First-principles data

Crystal	Space group	System	Theory	Computed bandgap energy [eV]	measured
AlB3N4	Pm	under uniaxial strain of +1% in the [100] direction	HSE06@PBE	4.33	-
Fe3SSe2	Cmcm	in the unit cell of Cu3SSe2	HSE06	0.00	-
trigonal Se	P3121	+2% uniaxial strain along [11-20], other dimensions held	HSE06@PBE	1.56	unstrained Se (P3121): band gap = 1.79 eV
Nb2LiNaO6	R3	under biaxial strain of +1.2% in the (0001) plane	HSE06@PBE	5.01	-
TiHfSi4	Amm2	+1.5% strain along [100], no Poisson relaxation	PBEsol	0.00	-
ZrTiVSi3	Amm2	+1.5% shear strain between [001] and [010]	r2SCAN	0.00	-
lanthanum aluminate	Imma	-	PBE	3.72	LaAlO3 (amorphous): band gap = 5.6 eV
Sn2RbKI6	P4/mmm	-	HSE06	0.96	-
Al3P2As	P3m1	-	PBEsol	1.22	-
trigonal Te	P3121	-0.5% biaxial strain in the (0001) plane	PBEsol	0.00	unstrained Te (P3121): band gap = 0.33 eV
w-aluminum nitride	-	P = 3 GPa	HSE06	5.53	AlN (P63mc) at ambient pressure: band gap = 6.02 eV
GeSi4	R3m	-	HSE06	1.11	Si0.8Ge0.2 (alloy, amorphous): optical gap = 1.62 eV (film, hydrogenated (a-Si1-xGex:H), glow discharge)
hexagonal La2O3	P-3m1	+2% biaxial strain in the (0001) plane	PW91	3.66	unstrained La2O3 (hexagonal, P-3m1): band gap = 5.8 eV
chalcopyrite lithium indium diselenide	I-42d	-	LDA	1.45	LiInSe2 (Pna21): band gap = 2.83 eV (298 K)
TaScBa2O6	Pmm2	-	WC	1.38	TaScBa2O6 (Fm-3m): band gap = 4.66 eV (powder, diffuse reflectance)
AlInN2	Pna2_1	-	HSE06	2.79	Al0.5In0.5N (alloy, wurtzite, P63mc): optical gap = 2.56 eV (film, sputtered on sapphire, degenerate n-type 10^20-10^21 cm-3, Burstein-Moss shifted)
HgSn2Se3	P-3m1	-	optB86b-vdW	0.00	-
BaLa2TiO6	R32	at 8 GPa	r2SCAN0	4.48	-
In2SeS	R3m	-	LDA	0.28	-
Co3Ir	P-6m2	under biaxial strain of -1% in the (0001) plane	LDA	0.00	-
AuCoAs2	P-3m1	-1.5% biaxial strain in the (10-10) plane	PBE	0.00	-
ilmenite-type zinc metatitanate	R-3	-	LDA	3.02	band gap = 3.1 eV
PbAl2SrO6	P4/mmm	P = 12 GPa	PBEsol	0.00	-
Al3Ga3In2N8	Pm	(100)-plane biaxial strain: +1%, cell clamped out of plane	LDA	1.53	-